| formula | symmetry | case | functional | remark | result | measured |
|---|---|---|---|---|---|---|
| InGa2AlO6 | R-3 | +1.5% biaxial strain in the (0001) plane, other dimensions held | DD-RSH-CAM | - | theoretical E_gap 5.58 eV | - |
| ZnS | P63mc | at 10 GPa | WC | - | V/N 17.4 Å³/atom | ZnS (8-layer polytype, P63mc) at ambient pressure: volume 19.71 Å³/atom (diffraction) |
| cubic CuSnBi | F-43m | under 4.5 GPa pressure | r2SCAN meta-GGA | without LO-TO splitting | highest-frequency Γ mode without LO–TO splitting 124 cm-1 | - |
| hexagonal CaRh3GaGe | P-6m2 | - | MS-PBEl | doubtful | average DOS within approximately ±0.2 eV of the Fermi level 0.552 states/eV per atom | - |
| YPdAg4 | R3m | - | optB86b-vdW | - | average DOS within approximately ±0.2 eV of the Fermi level 0.543 states/eV per atom | - |
| zincblende gallium(III) nitride | - | +1% isotropic strain within the (110) plane | r2SCAN meta-GGA | - | volumetric mass density 5.989 g/cc; ⟨dNN⟩ 1.957 Å; min. Ga–1NN distance 1.957 Å; maximum distance from Ga to its first-shell neighbors 1.965 Å; perpendicular strain ε⊥ along the (110) normal -0.519 % | unstrained GaN (zincblende, F-43m): density 6.095 g/cm³ |
| orthorhombic scandium vanadate | Cmcm | - | r2SCAN meta-GGA | - | effective mass of electrons 1.17 m_e | - |
| trigonal HfV2C2N | P3m1 | - | TPSS | - | average DOS within approximately ±0.2 eV of the Fermi level 0.373 states/eV per atom | - |
| hexagonal PdAg | P-6m2 | - | EAM (force field) | - | min. optical phonon freq. at Γ (imag. as negative) 74.22 cm-1 | - |
| monoclinic Pb2CdSnSe4 | P2/m | - | DFT (PBEsol) | without LO-TO splitting | highest-frequency Γ mode without LO–TO splitting 148 cm-1 | - |
| triclinic InFeCl6 | P-1 | - | HSE06 hybrid DFT | - | V/N 23.5 Å³/atom | - |
| RbCdGaBr6 | P312 | on the lattice of RbCdInBr6 | HSE06 hybrid DFT | - | theoretical E_gap 3.56 eV | - |
| cubic Hf3TaCN3 | Pm-3m | - | SevenNet-l3i5 (machine-learned potential) | - | min. optical phonon freq. at Γ (imag. as negative) 108.4 cm-1 | - |
| monoclinic ordered Ta5Mo0.5W0.5 | C2/m | +0.75% isotropic strain within the (001) plane | PET-MAD-S 1.6 (machine-learned potential) | without LO-TO splitting | highest-frequency Γ mode without LO–TO splitting 185 cm-1 | - |
| Mg2BeP2 | P3m1 | - | WC | doubtful: it includes the strain energy of another functional's geometry | formation enthalpy -0.51 eV atom⁻¹ | - |
| rhombohedral TiMoS4 | R3m | ε_[1-100] = -2.4%, uniaxial | HSE06+D3(BJ) | - | average DOS within approximately ±0.2 eV of the Fermi level 0.119 states/eV per atom; strain energy Es 6.266 meV per atom; axial stress under uniaxial loading (tensile positive) -4.919 GPa | - |
| rhombohedral HfW2Si2C5 | R3m | - | PET-OMat-S (machine-learned potential) | - | V/N 12.6 Å³/atom | - |
| Ba2Tl2O5 | Ima2 | +2.4% biaxial strain in the (001) plane, other dimensions held | DFT (PBEsol) | - | strain energy Es 12.39 meV per atom; mean biaxial stress (tension positive) 4.326 GPa | - |
| TaNb3Mn2 | Fmm2 | - | HSE06 hybrid DFT | - | theoretical E_gap 0.00 eV | - |
| monoclinic CsK3Au2Sb2 | Pm | in the unit cell of CsK3Au2As2 | r2SCAN50 | - | theoretical E_gap 3.45 eV | - |
| orthorhombic CsCuCdS2 | Cmme | - | r2SCAN meta-GGA | - | effective mass of electrons 0.39 m_e | - |
| monoclinic TiHf2S2Se4 | C2 | - | BEEF-vdW | - | formation enthalpy -1.34 eV atom⁻¹ | - |
| ZrTi2Pd3Si3 | P3m1 | - | r2SCAN meta-GGA | - | min. optical phonon freq. at Γ (imag. as negative) 84.07 cm-1 | - |
| tetragonal NbCu3 | P4/mmm | - | DFT (PBEsol) | - | volumetric mass density 9.114 g/cc; ⟨dNN⟩ 2.534 Å; lattice constant a 2.644 Å; lattice parameter c 7.389 Å; average distance from the Nb site to its 12 nearest neighbors 2.726 Å | - |